DFT results

We ran HSE06 hybrid DFT on Cd2Al3GaSe8 [C2] and found that its calculated energy band gap is 2.82 eV.

We ran PET-MAD-S 1.6 (machine-learned potential) on the point defect Te_{P} in zincblende GaP (on 1 of 16 sublattice sites) and found that its substitutional energy is 0.63 eV.

When the point defect Ga_{Ir} in rutile-type IrO₂ (on 1 of 8 sublattice sites) is calculated with vdW-DF-C09 (remark: doubtful: it includes the strain energy of another functional's geometry), the substitutional energy is -2.36 eV.

We ran RPBE on tetragonal SrAl₄ [I4/mmm, tetragonal] (remark: doubtful: it includes the strain energy of another functional's geometry) and found that its ΔHf is -0.22 eV/atom.

When a (111) surface slab of Li₂Te (approx. thickness 11 Å, In instead of the outermost Li) is calculated with HSE03, the ionisation energy is 4.70 eV.

We ran DFT-LDA on the (010) surface of monoclinic Al₆As₄SbP [Cm, monoclinic] (18.4 Å thick) (remark: doubtful: it includes the strain energy of another functional's geometry) and found that its surface energy σ is 0.93 J/m2.

When MnP-type CrP [Pnma, orthorhombic] is calculated with r2SCAN meta-GGA (remark: doubtful: it includes the strain energy of another functional's geometry), the ΔHf is -0.41 eV/atom. Measurements on it find a formation enthalpy of -124 kJ/mol (give or take 0.044, at 298 K, by chemical transport).

When tetragonal Al₃In [I4/mmm, tetragonal] is calculated with r2SCAN meta-GGA, the average DOS within approximately ±0.2 eV of the Fermi level is 0.384 states/eV per atom and the average vF is 15.34 10⁵ m/s.